| Compound | Space group | Case | Functional | Remark | Result | experimental value |
|---|---|---|---|---|---|---|
| rutile-type cobalt fluoride | - | - | r2SCAN+D3 | D3 may have made this false | volume per atom 11.5 Å³ per atom | volume = 11.68 Å³/atom (diffraction) |
| Heusler Ru2TiSn | No. 225 | - | r2SCAN0 | - | computed VBM–CBM gap 1.45 eV | - |
| thallium vanadium sulfide (Tl3VS4) | No. 217 | - | r2SCAN-L | - | formation energy per atom -0.76 eV/atom | - |
| Cs2Hg3S4 | No. 72 | after r2SCAN+rVV10 structural relaxation | PBEsol-1/2 | - | computed direct gap Eg^dir 2.84 eV | band gap = 2.81 eV (direct) |
| half-Heusler TiPtSn | F-43m | - | r2SCAN, corrected for spin-orbit coupling | - | formation energy per atom -0.93 eV/atom | - |
| Na3AlF6 | P21/c | - | MACE-MPA-0 (a learned potential that was trained on PBE), at its own relaxed structure and not DFT's | - | formation energy per atom -3.12 eV/atom | formation enthalpy = -3297 kJ/mol, or -3.417 eV/atom (cryolite, monoclinic, 298 K) |
| calcium magnesium metasilicate diopside | - | - | DFT-r2SCAN | - | static dielectric constant 8.1 | static permittivity = 7.16 (diopside, 60 Hz, 250 mesh powder in liquid, powder in dielectric liquid) |
| palladosilicide (palladium silicide) | - | - | r2SCAN-L | - | magnetization M 0.00 μB/atom | - |
| Ta4AlC3 | No. 194 | - | r2SCAN+rVV10 | - | elastic stiffness coefficient c33 399 GPa; elastic stiffness coefficient c44 187 GPa; elastic stiffness coefficient c66 153 GPa | - |
| CsCl-type cesium auride | No. 221 | - | rev-vdW-DF2 | - | unit cell dimension a 4.240 Å | a = 4.263 Å (X-ray diffraction) |
| europium hexaboride (EuB6) | No. 221 | - | BLYP | - | polycrystalline shear modulus G 105 GPa; E (polycrystalline average) 253 GPa; isotropic Poisson's ratio 0.209; elastic stiffness coefficient c11 413 GPa; elastic stiffness coefficient c12 11.3 GPa; elastic stiffness coefficient c13 11.3 GPa | C11 = 415 GPa (single crystal, 200 K, ultrasonic), C12 = 42 GPa (single crystal, 200 K, ultrasonic) |
| Mn2ZnAs2 | P-3m1 | - | AM05 | - | spin moment of manganese 2.80 Bohr magnetons | - |
| barium manganite (BaMnO3) | No. 186 | - | r2SCAN+D4 | - | computed direct gap Eg^dir 2.76 eV | - |
| Heusler Ni2HfGa | - | - | LAK | - | unit cell dimension a 6.106 Å | a = 6.045 Å (diffraction) |
| TlInP2Se6 | P-1 | - | DFT-r2SCAN | - | volume per atom 28.2 Å³ per atom | volume = 26.06 Å³/atom (175 K, diffraction) |
| 1T-platinum disulfide | - | - | revPBE | it relaxed far from the starting structure | highest zone-center phonon frequency with LO-TO splitting 320 cm^-1 | - |